Computed values

We ran MACE-MPA-0 (machine-learned potential) on fcc LaH3 (-0.5% uniaxial strain along [110]) (remark: without LO-TO splitting) and found that its highest zone-center phonon frequency is 960 cm⁻¹.
We ran SevenNet-0 (machine-learned potential) on Mg2ScPO2 in I4/mmm (remark: without LO-TO splitting) and found that its highest zone-center phonon frequency is 454 cm⁻¹.
When ordered Sc0.5Al0.5N in C2/m, #12 is calculated with DFT (PBEsol) (remark: without LO-TO splitting), the highest zone-center phonon frequency is 711 cm⁻¹.
When CuPdNiIn in F-43m, #216 is calculated with PET-OMat-S (machine-learned potential) (remark: without LO-TO splitting), the highest zone-center phonon frequency is 197 cm⁻¹.
When delta′-NbN (+1% biaxial strain in the (0001) plane, other dimensions held) is calculated with DFT (PBE) (remark: without LO-TO splitting), the highest zone-center phonon frequency is 625 cm⁻¹.
We ran DFT (PBE) on wurtzite ZnO (remark: without LO-TO splitting) and found that its highest zone-center phonon frequency is 509 cm⁻¹. Experiment gives it a highest zone-centre phonon of 551.7 cm⁻¹ (single crystal, 10 K, inelastic neutron scattering).
When Sn2CGe in P-4m2 is calculated with PET-OMAD-S (machine-learned potential) (remark: without LO-TO splitting), the highest zone-center phonon frequency is 485 cm⁻¹.
When TeO3 in R-3c is calculated with PET-MAD-S 1.6 (machine-learned potential) (remark: without LO-TO splitting), the highest zone-center phonon frequency is 839 cm⁻¹.
When wurtzite SiGe in P63mc (+1.2% uniaxial strain along [11-20]) is calculated with BLYP (remark: without LO-TO splitting), the highest zone-center phonon frequency is 379 cm⁻¹. In experiments on Si0.5Ge0.5 (diamond-type random alloy, Fd-3m), the highest zone-centre phonon is 490 cm⁻¹ (film, 300 K, Raman scattering).
When GaAlAs2 in P3m1 (+2% biaxial strain in the (0001) plane) is calculated with SevenNet-0+D3(BJ) (machine-learned potential) (remark: without LO-TO splitting), the highest zone-center phonon frequency is 297 cm⁻¹.
We ran DFT (PBE) on PtCu3 in Pm-3m (remark: without LO-TO splitting) and found that its highest zone-center phonon frequency is 223 cm⁻¹.
We ran AM05 on antifluorite Mg2Pb (on the lattice of Mg2Sn) (remark: without LO-TO splitting) and found that its highest zone-center phonon frequency is 240 cm⁻¹.